ordered HfS1.5Se0.5, 2D sheet, +3% uniaxial strain in its plane, at right angles to a shortest lattice vector, other dimensions held; PET-OMat-S+D3(BJ) (machine-learned potential) (remark: without LO-TO splitting); ω_max(Γ): 311 1/cm
MoReO6 [P4mm]; DFT-PBEsol (remark: without LO-TO splitting); ω_max(Γ): 947 1/cm
Sn2CGe [R3m]; PET-OMat-S (machine-learned potential) (remark: without LO-TO splitting); ω_max(Γ): 529 1/cm
GaInScN3 [Imm2], -1.2% biaxial strain in the (001) plane; DFT-PBEsol (remark: without LO-TO splitting); ω_max(Γ): 647 1/cm
zinc-blende ZnS; DFT (r2SCAN) (remark: without LO-TO splitting); ω_max(Γ): 272 1/cm; vs experimental value: highest zone-centre phonon 277.5 cm⁻¹ (16 K, Raman scattering)
ReTa [Cmmm], -0.5% uniaxial strain along [010]; DFT-PBE (remark: without LO-TO splitting); ω_max(Γ): 201 1/cm
Al2Ru [I4/mmm], -1.5% uniaxial strain along [100]; MACE-MPA-0 (machine-learned potential) (remark: without LO-TO splitting); ω_max(Γ): 421 1/cm
cubic perovskite sodium metatantalate, +3% uniaxial strain along [001], other dimensions held; SevenNet-0+D3(BJ) (machine-learned potential) (remark: without LO-TO splitting); ω_max(Γ): 554 1/cm
ordered Sn0.375Si0.625 [P-43m], +1.2% uniaxial strain along [111]; GFN1-xTB (tight binding) (remark: without LO-TO splitting); ω_max(Γ): 436 1/cm
ScZnInC2 [P-4m2]; DFT-PBE (remark: without LO-TO splitting); ω_max(Γ): 495 1/cm
KO3Br [R3m], +3% shear strain between [0001] and [11-20]; DFT-PBEsol (remark: without LO-TO splitting); ω_max(Γ): 770 1/cm
CoCu3 [Fm-3m]; DFT-PBE (remark: without LO-TO splitting); ω_max(Γ): 256 1/cm